Simulation summary

According to PBEsol, S4SnV (Cmmm) (pressure: 3 GPa) has a density of states within about 0.2 eV of the Fermi energy of 0.364 states/eV per atom, a spin polarisation in the vicinity of the Fermi level of 60.52 % and a largest on-site spin moment of 1.074 Bohr magnetons. At the PBEsol level, N4Nb2TiZr (R3m) (biaxial ε∥ = -2%, (0001) plane) shows a density of states within about 0.2 eV of the Fermi energy of 0.422 states/eV per atom and a mean in-plane stress σ∥ (positive = tensile) of -9.550 GPa. At the PBEsol level, fcc nickel (biaxial ε∥ = -1.5%, (001) plane) shows a density of states within about 0.2 eV of the Fermi energy of 1.679 states/eV per atom, an average electron speed at the Fermi level of 2.837 10⁵ m/s, a spin polarisation in the vicinity of the Fermi level of -79.49 % and a largest on-site spin moment of 0.713 Bohr magnetons. Experiment gives unstrained Ni (Fm-3m) an ordered moment of 0.62 μB (for Ni, neutron scattering). According to PBE, ScNb3 (P2/m) (-3% uniaxial strain along [100], other dimensions held) has a density of states within about 0.2 eV of the Fermi energy of 1.263 states/eV per atom and a uniaxial tensile stress (negative in compression) of -5.072 GPa. According to rSCAN, HfPt2Se6 (P-3m1) (uniaxial strain ε = -1% along [1-100]) has a density of states within about 0.2 eV of the Fermi energy of 0.101 states/eV per atom. According to PBE, AlCZr2 MAX phase has a density of states within about 0.2 eV of the Fermi energy of 0.327 states/eV per atom. At the AM05 level, CsCl-type iron monoaluminide shows a density of states within about 0.2 eV of the Fermi energy of 1.075 states/eV per atom, an average electron speed at the Fermi level of 3.225 10⁵ m/s, a spin polarisation in the vicinity of the Fermi level of -68.99 % and a largest on-site spin moment of 0.676 Bohr magnetons. Experiment gives it an ordered moment of 0 μB (for Fe). At the PBE level, a free-standing 2D crystal of MoS10Ta4 (under an in-plane biaxial strain of +3.2%) shows a density of states within about 0.2 eV of the Fermi energy of 0.541 states/eV per atom, a total energy per atom referenced to zero strain of 29.59 meV atom⁻¹ and an average in-plane stress (tensile positive) of 4.404 N/m. At the PBE level, TiPdAlAs (Pmn21) (+0.8% uniaxial strain along [010]) shows a density of states within about 0.2 eV of the Fermi energy of 0.638 states/eV per atom, a total energy per atom referenced to zero strain of 0.326 meV atom⁻¹ and a uniaxial tensile stress (negative in compression) of 0.829 GPa. According to PW91, TaTi (Pm-3m) has a density of states within about 0.2 eV of the Fermi energy of 1.957 states/eV per atom and an average electron speed at the Fermi level of 3.821 10⁵ m/s. According to PBEsol, ZrN (zirconium(III) nitride) (P63/mmc) has a density of states within about 0.2 eV of the Fermi energy of 0.371 states/eV per atom. At the PBE+SOC level, Al2IrLi (Fm-3m) (same cell size and shape as LiIrGa2) shows a density of states within about 0.2 eV of the Fermi energy of 0.400 states/eV per atom and an average electron speed at the Fermi level of 7.193 10⁵ m/s. At the PBE level, FeVO4 (Cmmm) shows a density of states within about 0.2 eV of the Fermi energy of 0.660 states/eV per atom, a spin polarisation in the vicinity of the Fermi level of -69.41 % and a largest on-site spin moment of 1.296 Bohr magnetons. Measurements on FeVO4 (P-1) find an ordered moment of 4.51 μB (for Fe, the largest of three sites, along the ellipse's major axis, at 2 K, by neutron diffraction). According to PBE, MoW (Ama2) has a density of states within about 0.2 eV of the Fermi energy of 0.486 states/eV per atom. According to r2SCAN, hexagonal AlPdY (P-62m) has a density of states within about 0.2 eV of the Fermi energy of 0.691 states/eV per atom. According to revPBE, AlInO3 (Pm-3m) (pressure: 8 GPa) has a density of states within about 0.2 eV of the Fermi energy of 0.245 states/eV per atom.